Q: What does PBEsol+D3(BJ) give for triclinic C6H4ClNO2 [P1]?
A: The theoretical band-gap energy is 3.09 eV.

Task: estimate the HSE06 result for monoclinic In3GaAs3Sb [Pm].
Answer: theoretical band-gap energy 0.00 eV

Q: What does LDA give for monoclinic Tl2PdHgBr6 [C2/m] (at the lattice parameters of Tl2PdHgCl6)?
A: The theoretical band-gap energy is 0.90 eV.

Task: estimate the evGW@r²SCAN result for rhombohedral Sc2SiGeSe6 [R3].
Answer: theoretical band-gap energy 2.84 eV

Q: What does HSE12s give for orthorhombic LaMnSi2 [Cmcm]?
A: The theoretical band-gap energy is 0.00 eV.

Task: estimate the LDA result for beta-PtO2 [Pnnm].
Answer: theoretical band-gap energy 0.63 eV
Experimentally, PtO2 (P-3m1) has a band gap of 1.8 eV (nanostructure, quoted from Jin et al.).

Q: What does PBEsol give for cubic CuMgPtSb [F-43m]?
A: The theoretical band-gap energy is 0.00 eV.

Task: estimate the HISS result for hexagonal Ni3In2Ag [P6/mmm].
Answer: theoretical band-gap energy 0.00 eV

Q: What does PBEsol give for hexagonal Mn2Ge [P63/mmc] (-1% biaxial strain parallel to (0001))?
A: The theoretical band-gap energy is 0.00 eV.

Q: What does HSE12 give for monoclinic CdPb3Se2STe [Cm] (at the lattice parameters of CdHg3Se2STe)?
A: The theoretical band-gap energy is 1.28 eV.

Task: estimate the GLLB-SC result for trigonal HgGaSeI [P3m1].
Answer: theoretical band-gap energy 1.29 eV

Q: What does MS-B86bl give for tetragonal CsCuC2 [P42/mmc] (+0.75% [110] uniaxial strain)?
A: The theoretical band-gap energy is 2.02 eV.